Within r2SCAN meta-GGA, Al2BP3 (P3m1) (at a pressure of 1.5 GPa) is found to have a calculated VBM–CBM gap of 1.30 eV. Within DD-RSH-CAM+SOC, ZnTl2SiSe4 (I-42m) is found to have a calculated VBM–CBM gap of 1.02 eV. Within r2SCAN meta-GGA, ordered MoS0.5Te1.5 (P-3m1) (-1% biaxial strain parallel to (0001)) is found to have a calculated VBM–CBM gap of 0.00 eV. MgTa2O6 (P42/mnm) was studied in DFT-LDA, where its calculated VBM–CBM gap equals 2.82 eV. Experiment gives it an optical gap of 4.28 eV (at an unstated temperature, from the absorption edge in transmission, on a single crystal). Ti3S2Te4 (P3m1) was studied in HISS, where its calculated VBM–CBM gap equals 0.00 eV. Within HSE06 hybrid DFT, V6MoRh intermetallic (Cmmm) is found to have a calculated VBM–CBM gap of 0.00 eV. zinc-blende ZnS (F-43m) (-1% biaxial strain in the (111) plane) was studied in HSEsol, where its calculated VBM–CBM gap equals 3.26 eV. In the lab, unstrained ZnS (zincblende, F-43m) shows a band gap of 3.54 eV (300 K, direct). Within HISS, MgYCu2 intermetallic (Fm-3m) is found to have a calculated VBM–CBM gap of 0.00 eV. Within HSEsol, ordered Cd0.5Mg0.5S (Pmn2_1) is found to have a calculated VBM–CBM gap of 2.87 eV. double perovskite Ba2ScTaO6 (Fm-3m) was studied in HSE06 hybrid DFT, where its calculated VBM–CBM gap equals 4.69 eV. In experiments on Ba2ScTaO6 (Fm-3m), the band gap is 4.66 eV (powder, diffuse reflectance). Within HSEsol, GaTaSe4 (gallium tantalum selenide) (P2/c) (fixed InTaSe4 cell) is found to have a calculated VBM–CBM gap of 0.53 eV. Within HSE06 hybrid DFT, ordered Sc0.75Ga0.25N (Pmmn) is found to have a calculated VBM–CBM gap of 1.47 eV. Within PBEsol+DMFT, SrPdBr6 (strontium palladium bromide) (R-3m) is found to have a calculated VBM–CBM gap of 0.76 eV. Mg2GeSe4 (Fd-3m) (at a pressure of 3 GPa) was studied in HSE06 hybrid DFT, where its calculated VBM–CBM gap equals 0.29 eV. When Mg2GeSe4 (orthorhombic, Pnma) at ambient pressure is measured, the band gap is 2.02 eV (single crystal). Within HSE06 hybrid DFT, Mo3Rh2Pt (P4/mmm) (on the lattice of V3Rh2Pt) is found to have a calculated VBM–CBM gap of 0.00 eV. magnesium orthogermanate (Mg2GeO4) (Imma) was studied in optB86b-vdW, where its calculated VBM–CBM gap equals 3.22 eV. Experiment gives Mg2GeO4 (spinel, Fd-3m) an optical gap of 5.1 eV (film, spectroscopic ellipsometry). ordered Hg0.5Zn0.5O (I-42d) (fixed CdZnO2 cell) was studied in DFT (PBEsol), where its calculated VBM–CBM gap equals 0.00 eV. MoPbO4 (molybdenum lead oxide) (P2_13) was studied in GAM, where its calculated VBM–CBM gap equals 4.03 eV. CsRbH4N2 (Pm) (-3% biaxial strain parallel to (001)) was studied in DD-r2SCANH, where its calculated VBM–CBM gap equals 5.20 eV. Within PBE0, Th2NAsO (P3m1) (under biaxial strain of +1.5% in the (0001) plane, other dimensions fixed) is found to have a calculated VBM–CBM gap of 2.22 eV. LaYSiSe (R3m) (on the lattice of LaYGeSe) was studied in HISS, where its calculated VBM–CBM gap equals 0.00 eV. AgCuSb (silver copper antimonide) (F-43m) was studied in HISS, where its calculated VBM–CBM gap equals 0.00 eV. Within HSE06 hybrid DFT, SrCd4Se2S3 (Immm) is found to have a calculated VBM–CBM gap of 1.21 eV. Within AM05, Rb3TeF (Pm-3m) (under biaxial strain of +3% in the (001) plane, other dimensions fixed) is found to have a calculated VBM–CBM gap of 1.88 eV.